Q: What does DFT-r2SCAN give for L12 PtAu3 [Pm-3m]?
A: The lattice parameter along the a axis is 4.075 Å, the calculated density is 19.29 g/cc, the avg. NN distance r$_{NN}$ is 2.881 Å and the avg. distance from Au to its 12 NNs is 2.881 Å.

Q: What does DFT-r2SCAN give for InSc$_{2}$N$_{3}$ [I4/mmm] (+2.25% biaxial strain in the (001) plane)?
A: The lattice parameter along the a axis is 3.295 Å, the lattice constant c is 13.53 Å, the calculated density is 5.578 g/cc, the avg. NN distance r$_{NN}$ is 2.223 Å, the d$_{min}$(Sc–first shell) is 2.191 Å and the maximum distance from Sc to its first-shell neighbors is 2.330 Å.

Q: What does DFT-r2SCAN give for CsCl-type iron monosilicide?
A: The lattice parameter along the a axis is 2.728 Å, the calculated density is 6.861 g/cc, the avg. NN distance r$_{NN}$ is 2.363 Å, the d$_{min}$(Fe–first shell) is 2.363 Å and the maximum distance from Fe to its first-shell neighbors is 2.363 Å.
In the lab, FeSi (P213) shows a density of 6.1 g/cm³. In the lab, FeSi (Pm-3m) shows a = 2.77 Å (film, X-ray diffraction).

Q: What does DFT-r2SCAN give for tetragonal lanthanum vanadate (at 1.5 GPa)?
A: The lattice parameter along the a axis is 7.427 Å, the lattice constant c is 6.530 Å, the calculated density is 4.681 g/cc, the avg. NN distance r$_{NN}$ is 1.833 Å, the d$_{min}$(La–first shell) is 2.456 Å and the maximum distance from La to its first-shell neighbors is 2.548 Å.
In the lab, LaVO4 (I41/amd) at ambient pressure shows a = 7.458, c = 6.542 Å (X-ray diffraction).

Task: estimate the DFT-HSE06 result for RaS2 [C2/c] (+0.8% biaxial strain in the (001) plane).
Answer: lattice parameter along the a axis 9.575 Å, unit cell dimension b 4.949 Å, lattice constant c 9.288 Å, calculated density 4.974 g/cc, avg. NN distance r$_{NN}$ 2.492 Å and d$_{min}$(S–first shell) 2.107 Å

Task: estimate the DFT-HSE06 result for InHgTlCl$_{6}$ [P312].
Answer: lattice parameter along the a axis 6.808 Å, lattice constant c 7.118 Å, calculated density 4.257 g/cc and avg. NN distance r$_{NN}$ 2.634 Å

Q: What does DFT-r2SCAN give for ordered AlAs$_{0.5}$Sb$_{0.5}$ [Pmn2$_{1}$] (at 3 GPa)?
A: The lattice parameter along the a axis is 4.121 Å, the unit cell dimension b is 7.151 Å, the lattice constant c is 6.773 Å, the calculated density is 4.171 g/cc, the avg. NN distance r$_{NN}$ is 2.481 Å and the d$_{min}$(Sb–first shell) is 2.596 Å.

Q: What does DFT-r2SCAN give for RhRuCa$_{2}$N$_{2}$ [Pmmm]?
A: The lattice parameter along the a axis is 3.766 Å, the unit cell dimension b is 3.745 Å, the lattice constant c is 6.719 Å, the calculated density is 5.469 g/cc, the avg. NN distance r$_{NN}$ is 2.092 Å and the avg. distance from Ru to its 2 NNs is 1.883 Å.

Q: What does DFT-r2SCAN give for gamma-tellurium dioxide (-1.2% uniaxial strain along [100])?
A: The lattice parameter along the a axis is 4.380 Å, the unit cell dimension b is 4.885 Å, the lattice constant c is 8.806 Å, the calculated density is 5.626 g/cc, the avg. NN distance r$_{NN}$ is 1.875 Å and the d$_{min}$(Te–first shell) is 1.859 Å.
In the lab, TeO2 (P212121) shows a = 4.351, b = 4.898, c = 8.576 Å (diffraction, on the paper's own axes). In the lab, unstrained TeO2 (paratellurite, P41212) shows a density of 6.043 g/cm³ (from unit cell).

Task: estimate the r2SCAN+rVV10 result for TiSn3S3Se5 [P3m1].
Answer: lattice parameter along the a axis 3.708 Å, lattice constant c 24.36 Å, calculated density 5.124 g/cc and avg. NN distance r$_{NN}$ 2.608 Å

Task: estimate the r2SCAN+D3(BJ) result for TiHf$_{2}$S$_{5}$Se [Cm].
Answer: lattice parameter along the a axis 13.24 Å, unit cell dimension b 3.585 Å, lattice constant c 8.604 Å, calculated density 5.450 g/cc, avg. NN distance r$_{NN}$ 2.494 Å and lattice parameter β (conventional cell) 106.0 degrees

Task: estimate the DFT-HSE06 result for thortveitite-type indium disilicate.
Answer: lattice parameter along the a axis 6.638 Å, unit cell dimension b 8.652 Å, lattice constant c 4.718 Å, calculated density 5.003 g/cc, avg. NN distance r$_{NN}$ 1.715 Å and lattice parameter β (conventional cell) 102.9 degrees
Measurements on it find a = 6.626, b = 8.604, c = 4.707 Å (single crystal, 300 K, single-crystal X-ray diffraction, on the paper's own axes) and a density of 5112 kg/m³.

Q: What does HSE06+D3 give for magnesium metagermanate (MgGeO$_{3}$) [P2$_{1}$/m] (+2.4% biaxial strain in the (001) plane)?
A: The lattice parameter along the a axis is 5.653 Å, the unit cell dimension b is 3.045 Å, the lattice constant c is 7.336 Å, the calculated density is 3.872 g/cc, the avg. NN distance r$_{NN}$ is 1.799 Å and the d$_{min}$(O–first shell) is 1.726 Å.
In experiments on unstrained MgGeO3 (ilmenite, R-3), the density is 4.97 g/cm³.

Task: estimate the DFT-r2SCAN result for ordered Cd$_{0.5}$Zn$_{0.5}$S [P$\bar{4}$m2] (+0.8% uniaxial strain along [001]).
Answer: lattice parameter along the a axis 3.943 Å, lattice constant c 5.756 Å, calculated density 4.489 g/cc, avg. NN distance r$_{NN}$ 2.399 Å, d$_{min}$(Zn–first shell) 2.355 Å and maximum distance from Zn to its first-shell neighbors 2.355 Å

Q: What does r2SCAN+D3(BJ) give for HfSnS4 [P2/m]?
A: The lattice parameter along the a axis is 5.927 Å, the unit cell dimension b is 3.635 Å, the lattice constant c is 6.375 Å, the calculated density is 5.145 g/cc, the avg. NN distance r$_{NN}$ is 2.544 Å and the avg. distance from Hf to its 6 NNs is 2.555 Å.

Task: estimate the DFT-HSE06 result for aluminum niobate (AlNbO$_{4}$) [Cmmm] (-1.5% uniaxial strain along [100]).
Answer: lattice parameter along the a axis 6.261 Å, unit cell dimension b 6.488 Å, lattice constant c 2.985 Å, calculated density 5.036 g/cc, avg. NN distance r$_{NN}$ 1.928 Å and d$_{min}$(Nb–first shell) 1.934 Å

Q: What does DFT-r2SCAN give for PbSi$_{3}$CGe$_{3}$ [Pmm2] (+1.2% biaxial strain in the (100) plane)?
A: The lattice parameter along the a axis is 3.870 Å, the unit cell dimension b is 7.718 Å, the lattice constant c is 5.550 Å, the calculated density is 5.223 g/cc, the avg. NN distance r$_{NN}$ is 2.198 Å and the d$_{min}$(C–first shell) is 1.910 Å.

Q: What does DFT-r2SCAN give for W$_{2}$TaB$_{6}$ [R$\bar{3}$m] (-0.5% uniaxial strain along [11-20])?
A: The lattice parameter along the a axis is 5.290 Å, the lattice constant c is 9.923 Å, the calculated density is 12.74 g/cc, the avg. NN distance r$_{NN}$ is 1.940 Å, the d$_{min}$(W–first shell) is 2.325 Å and the maximum distance from W to its first-shell neighbors is 2.503 Å.

Q: What does DFT-r2SCAN give for Mn3HgTe4 [P1]?
A: The lattice parameter along the a axis is 4.499 Å, the unit cell dimension b is 7.396 Å, the lattice constant c is 7.790 Å, the calculated density is 5.610 g/cc, the avg. NN distance r$_{NN}$ is 2.741 Å and the d$_{min}$(Hg–first shell) is 2.838 Å.

Task: estimate the r2SCAN+rVV10 result for Ca$_{3}$Sb$_{2}$S$_{4}$Te$_{2}$ [R$\bar{3}$m].
Answer: lattice parameter along the a axis 4.083 Å, lattice constant c 60.01 Å, calculated density 4.296 g/cc and avg. NN distance r$_{NN}$ 2.884 Å

Task: estimate the DFT-r2SCAN result for CuZr2 [C2/m] (at 7.5 GPa).
Answer: lattice parameter along the a axis 10.36 Å, unit cell dimension b 3.179 Å, lattice constant c 8.022 Å, calculated density 7.437 g/cc, avg. NN distance r$_{NN}$ 2.615 Å and d$_{min}$(Zr–first shell) 2.649 Å

Task: estimate the DFT-HSE06 result for CdMgSeS [Pmm2] (-2.25% biaxial strain in the (001) plane).
Answer: lattice parameter along the a axis 3.778 Å, unit cell dimension b 5.327 Å, lattice constant c 7.886 Å, calculated density 5.183 g/cc, avg. NN distance r$_{NN}$ 2.659 Å and d$_{min}$(Se–first shell) 2.658 Å

Task: estimate the HSE06+D3 result for CuC2N3 [Cmcm] (-1% biaxial strain in the (010) plane).
Answer: lattice parameter along the a axis 3.541 Å, unit cell dimension b 6.356 Å, lattice constant c 15.47 Å, calculated density 2.471 g/cc, avg. NN distance r$_{NN}$ 1.290 Å and d$_{min}$(Cu–first shell) 1.808 Å
In the lab, CuC2N3 (Cmcm) shows a = 3.563, b = 6.111, c = 15.259 Å (293 K, powder X-ray diffraction, on the paper's own axes).

Task: estimate the DFT-r2SCAN result for InBN$_{2}$ [P$\bar{4}$m2] (at 1.5 GPa).
Answer: lattice parameter along the a axis 2.926 Å, lattice constant c 4.653 Å, calculated density 6.404 g/cc, avg. NN distance r$_{NN}$ 1.780 Å, d$_{min}$(B–first shell) 1.670 Å and maximum distance from B to its first-shell neighbors 1.670 Å

Task: estimate the DFT-r2SCAN result for Cu2In [C2/c] (+2.4% biaxial strain in the (010) plane).
Answer: lattice parameter along the a axis 8.298 Å, unit cell dimension b 4.699 Å, lattice constant c 5.583 Å, calculated density 8.861 g/cc, avg. NN distance r$_{NN}$ 2.665 Å and d$_{min}$(In–first shell) 2.665 Å

Q: What does DFT-r2SCAN give for Y$_{2}$CS [R$\bar{3}$m]?
A: The lattice parameter along the a axis is 3.720 Å, the lattice constant c is 19.07 Å, the calculated density is 4.837 g/cc, the avg. NN distance r$_{NN}$ is 2.606 Å and the avg. distance from S to its 6 NNs is 2.825 Å.

Q: What does DFT-r2SCAN give for Sc2SeS [R3m]?
A: The lattice parameter along the a axis is 3.684 Å, the lattice constant c is 19.41 Å, the calculated density is 4.388 g/cc, the avg. NN distance r$_{NN}$ is 2.609 Å and the avg. distance from Sc to its 6 NNs is 2.676 Å.

Q: What does DFT-r2SCAN give for B$_{3}$NP$_{2}$ [Imm2] (+3% uniaxial strain along [010])?
A: The lattice parameter along the a axis is 3.008 Å, the unit cell dimension b is 9.307 Å, the lattice constant c is 4.212 Å, the calculated density is 3.052 g/cc, the avg. NN distance r$_{NN}$ is 1.734 Å and the d$_{min}$(B–first shell) is 1.605 Å.

Task: estimate the r2SCAN+rVV10 result for 3R-molybdenum ditelluride [R3m].
Answer: lattice parameter along the a axis 3.550 Å, lattice constant c 21.37 Å, calculated density 7.497 g/cc, avg. NN distance r$_{NN}$ 2.724 Å, d$_{min}$(Mo–first shell) 2.724 Å and maximum distance from Mo to its first-shell neighbors 2.725 Å
In the lab, MoTe2 (hexagonal, P63/mmc) shows a density of 7.7 g/cm³ (298 K).

Task: estimate the DFT-r2SCAN result for InAlWO6 [P-31c] (+2% biaxial strain in the (0001) plane).
Answer: lattice parameter along the a axis 5.082 Å, lattice constant c 9.011 Å, calculated density 6.948 g/cc, avg. NN distance r$_{NN}$ 1.951 Å, d$_{min}$(Al–first shell) 1.918 Å and maximum distance from Al to its first-shell neighbors 1.918 Å

Q: What does DFT-r2SCAN give for RbKAu2SeS [Amm2]?
A: The lattice parameter along the a axis is 6.719 Å, the unit cell dimension b is 6.611 Å, the lattice constant c is 8.201 Å, the calculated density is 5.739 g/cc, the avg. NN distance r$_{NN}$ is 2.685 Å and the avg. distance from Se to its 2 NNs is 2.438 Å.

Q: What does DFT-HSE06 give for AlBiO$_{3}$ [P4mm] (at 20 GPa)?
A: The lattice parameter along the a axis is 3.647 Å, the lattice constant c is 3.724 Å, the calculated density is 9.520 g/cc, the avg. NN distance r$_{NN}$ is 1.923 Å, the d$_{min}$(Al–first shell) is 1.799 Å and the maximum distance from Al to its first-shell neighbors is 1.830 Å.
As measured, AlBiO3 (perovskite, R3c) at ambient pressure has a density of 8.201 g/cm³ (from unit-cell volume).